DFT results

With hybrid DFT (HSE06), we obtain for Ag2O3 (Fdd2) (-2% biaxial strain in the (100) plane) a theoretical energy band gap of 2.0 eV.
Calculations on bismuth oxyfluoride (No. 166) (same cell size and shape as ErOF) with MACE-MPA-0+D3(BJ) (machine-learned potential) (remark: without LO-TO splitting) yield a highest phonon wavenumber at q = 0 (without LO–TO splitting) of 448 cm⁻¹.
Calculations on intermetallic PdRh3 (No. 123) with DFT-PBEsol yield a density of states N(E) averaged over approximately E_F ± 0.2 eV of 1.419 states/eV per atom, a ⟨v_F⟩ of 3.611 10⁵ m/s, a free-carrier plasma energy averaged over all directions of 7.314 eV, a basal-plane Drude plasma energy ħω_p of 7.610 eV, a c-axis Drude plasma frequency of 6.682 eV and a direction-averaged ρλ of 4.440 10⁻¹⁶ Ω m².
Calculations on barium technetium nitride (BaTcN3) (No. 63) with DFT (LDA) (remark: doubtful: the average over energy may be far from the value at the Fermi level itself, and can even change the other way) yield a density of states N(E) averaged over approximately E_F ± 0.2 eV of 0.362 states/eV per atom.
With MS1, we obtain for Al2PAs (P-4m2) a theoretical energy band gap of 1.7 eV.
With DFT-PBEsol, we obtain for magnesium gallium oxide (MgGa5O8) (No. 216) a formation energy of -2.0 eV/atom.
With MACE-MPA-0 (machine-learned potential), we obtain for CaIr2O6 (P-31m) a minimum optical phonon frequency ω_min at the Γ point (imaginary modes negative) of 127.5 cm⁻¹.
Calculations on cubic perovskite RbZnF3 (Pm-3m) with DFT-PBEsol yield an atomic volume of 14 Å³/atom. In experiments on RbZnF3 (P63/mmc), the volume is 14.50 Å³/atom (diffraction).
With DFT (r2SCAN), we obtain for Be3Hg2SSe4 (No. 160) (remark: without LO-TO splitting) a highest phonon wavenumber at q = 0 (without LO–TO splitting) of 615 cm⁻¹.
Calculations on chromium tungsten antimonide (CrW3Sb8) (No. 89) with MACE-MPA-0 (machine-learned potential) (remark: not the ground state) yield a shear sound speed (polycrystalline) of 2.211 km/s and a Debye characteristic temperature from elastic data of 266.6 K.
Calculations on CdGe2As2 (R-3m) with DFT (LDA) yield a minimum optical phonon frequency ω_min at the Γ point (imaginary modes negative) of 70.12 cm⁻¹.
Calculations on Ag2NaLiZn2Se4 (No. 21) with PET-OMat-S (machine-learned potential) (remark: without LO-TO splitting) yield a highest phonon wavenumber at q = 0 (without LO–TO splitting) of 405 cm⁻¹.
With hybrid DFT (HSE06), we obtain for intermetallic Nb2MoRu (No. 225) a minimum optical phonon frequency ω_min at the Γ point (imaginary modes negative) of 200.9 cm⁻¹.
With AM05, we obtain for intermetallic MgCd2Bi2 (No. 164) a density of states N(E) averaged over approximately E_F ± 0.2 eV of 0.296 states/eV per atom.
Calculations on Ba4MgZn (P4/mmm) with SevenNet-0 (machine-learned potential) (remark: without LO-TO splitting) yield a highest phonon wavenumber at q = 0 (without LO–TO splitting) of 148 cm⁻¹.
With hybrid DFT (HSE06), we obtain for CsRbLi2Se2 (P4mm) an incompressibility of 19 GPa.
With PET-OMAD-S (machine-learned potential), we obtain for nickel palladium oxide (NiPd3O4) (No. 69) an isotropic shear modulus μ (Hill approximation) of 38.43 GPa, a polycrystalline Young's modulus (Hill) of 107.5 GPa, a highest Γ-point phonon frequency of the simulation cell of 625.5 cm⁻¹, a formation energy referenced to the P42/mmc phases of PdO and NiO of 13.64 meV atom⁻¹, an isotropic Poisson ratio (VRH) of 0.398 and a polycrystalline P-wave velocity of 5.373 km/s.
With DFT (r2SCAN), we obtain for intermetallic LuTiGa (No. 129) a c-axis resistivity–mean free path product of 24.06 10⁻¹⁶ Ω m².
With vdW-DF2, we obtain for VMoSi3Ge (No. 8) (+4.5% (100) biaxial strain, out-of-plane dimension fixed) a density of states N(E) averaged over approximately E_F ± 0.2 eV of 0.452 states/eV per atom, a strain energy of 51.58 meV atom⁻¹ and an average in-plane normal stress (+ tensile, − compressive) of 11.26 GPa.
Calculations on Cu2GeS4 (No. 121) with vdW-DF-cx (remark: doubtful: it includes the strain energy of another functional's geometry) yield a formation energy of -0.3 eV/atom.
Calculations on strontium zinc oxide (No. 166) with DFT (LDA) yield an atomic volume of 18 Å³/atom. Measurements on SrZnO2 (Pnma) find a volume of 13.90 Å³/atom (diffraction).
With LAK, we obtain for Sc4C2SbAs (No. 187) a density of states N(E) averaged over approximately E_F ± 0.2 eV of 0.259 states/eV per atom.
With DFT-PBEsol, we obtain for Mg2Hg4SeS5 (No. 8) a polycrystalline P-wave velocity of 3.581 km/s, a shear sound speed (polycrystalline) of 1.608 km/s and a Debye characteristic temperature from elastic data of 184.9 K.
With HSE12s, we obtain for Ti4WRu (P4/mmm) a theoretical energy band gap of 0.0 eV.
Calculations on cesium potassium gold phosphide (CsKAuP) (No. 11) (pressure: 2 GPa) with DFT (r2SCAN) (remark: without LO-TO splitting) yield a highest phonon wavenumber at q = 0 (without LO–TO splitting) of 325 cm⁻¹.
Calculations on intermetallic Ta4AlW5 (No. 123) (+1% (001) biaxial strain, out-of-plane dimension fixed) with DFT-PBEsol (remark: without LO-TO splitting) yield a highest phonon wavenumber at q = 0 (without LO–TO splitting) of 336 cm⁻¹.
With MACE-MPA-0 (machine-learned potential), we obtain for intermetallic InPd2Cu (No. 225) an atomic volume of 16 Å³/atom.
With TPSS, we obtain for Ga2Se2Te (I41md) (-1.5% biaxial strain in the (110) plane) a strain energy of 1.796 meV atom⁻¹ and an average in-plane normal stress (+ tensile, − compressive) of -0.569 GPa.
With HSE12s, we obtain for intermetallic Pt7Ni2 (No. 162) ((11-20) biaxial strain, ε = +1.6%) (remark: doubtful) an atomic volume of 15 Å³/atom.
Calculations on silicon carbide (No. 136) (uniaxially strained by -1% along [100]) with hybrid DFT (HSE06) yield a theoretical lowest direct bandgap of 3.813 eV. As measured, unstrained SiC (3C, F-43m) has a smallest direct gap of 5.8 eV (X5v-X1c critical point transition, assigned with band calculation, reflectivity).
With DFT (r2SCAN), we obtain for copper mercury scandium telluride (CuHg2ScTe4) (No. 8) (remark: without LO-TO splitting) a highest phonon wavenumber at q = 0 (without LO–TO splitting) of 245 cm⁻¹.
With DFT-PBEsol, we obtain for rubidium potassium mercury phosphide (Rb2K2HgP2) (No. 166) a Debye characteristic temperature from elastic data of 154.4 K.